When hexagonal TiAl (#187) (biaxially strained by -3% in the (0001) plane) is calculated with PBEsol, the density of states within about 0.2 eV of the Fermi level is 1.041 states/eV per atom, the mean Fermi velocity is 3.302 10⁵ m/s and the mean in-plane stress, positive in tension is -7.682 GPa.
When trigonal ordered MoS<sub>0.5</sub>Se<sub>1.5</sub> (#164) (P-3m1 atomic arrangement with 20% mixed pairs) is calculated with PET-OMAD-S (machine-learned potential) (remark: doubtful: it includes the strain energy of another functional's geometry), the energy of formation is -0.8 eV per atom.
We ran rev-vdW-DF2 on trigonal WTi2ReS8 (tungsten titanium rhenium sulfide) (P3m1, trigonal) and found that its net moment is 0.0 μB per atom.
When tetrataenite (NiFe) (at 20 GPa) is calculated with PBEsol, the net moment is 1.6 μB per atom. As measured, Fe0.5Ni0.5 (alloy, Fm-3m) at ambient pressure has a saturation moment per atom of 1.65 μB (magnetisation).
When a nanosheet of Ta<sub>2</sub>GeO<sub>2</sub> is calculated with MS2, the density of states within about 0.2 eV of the Fermi level is 0.563 states/eV per atom.
When L12 AgAu<sub>3</sub> is calculated with PBEsol, the density of states within about 0.2 eV of the Fermi level is 0.263 states/eV per atom and the mean Fermi velocity is 10.04 10⁵ m/s.
We ran WC on monoclinic ordered Hf<sub>0.5</sub>Zr<sub>0.25</sub>Ti<sub>0.25</sub>O<sub>2</sub> (#10) (+1.5% strain along the [001] axis, no transverse cell relaxation) (remark: doubtful) and found that its mean electron mass is 1.44 electron masses.
We ran PBE on tetragonal BaAu<sub>2</sub>Se<sub>2</sub> (#139) (remark: doubtful) and found that its density of states within about 0.2 eV of the Fermi level is 0.045 states/eV per atom.
When α-cristobalite SiO<sub>2</sub> (#92) is calculated with PET-MAD-S 1.6 (machine-learned potential), the volume is 14 Å³ per atom. Measurements on it find a volume of 14.27 Å³/atom (diffraction).
When W2Mo (P-3m1) (+1.5% biaxial strain in the (0001) plane, other dimensions held) is calculated with AM05, the density of states within about 0.2 eV of the Fermi level is 0.500 states/eV per atom and the mean Fermi velocity is 7.693 10⁵ m/s.
We ran PBE on rhombohedral ordered In<sub>0.5</sub>Al<sub>0.5</sub>Sb (#160) (-3% strain along the [0001] axis, no transverse cell relaxation) and found that its mean distance to the nearest neighbour is 2.707 Å, its shortest distance from In to its first shell of neighbours is 2.800 Å and its longest distance from In to its first shell of neighbours is 2.819 Å.
When a nanosheet of InS is calculated with PBEsol, the ionization potential is 5.8 eV.
When trigonal Al<sub>5</sub>GaP<sub>6</sub> (#157) (cell parameters taken from Al<sub>5</sub>GaAs<sub>6</sub>) is calculated with PBE, the mean distance to the nearest neighbour is 2.476 Å and the mean distance from the P site to its 4 nearest neighbours is 2.482 Å.
When CdMnTe2 (Cm) (-1.5% biaxial strain in the (001) plane) is calculated with PBEsol, the mean electron mass is 1.16 electron masses.
When monoclinic PtNiCu<sub>2</sub> (#12) (biaxially strained by +3% in the (010) plane) is calculated with EAM (force field), the volume is 12 Å³ per atom.
We ran LDA on trigonal TiMoN<sub>2</sub> (#164) and found that its lowest optical phonon at the zone centre (negative if imaginary) is 241.3 cm⁻¹.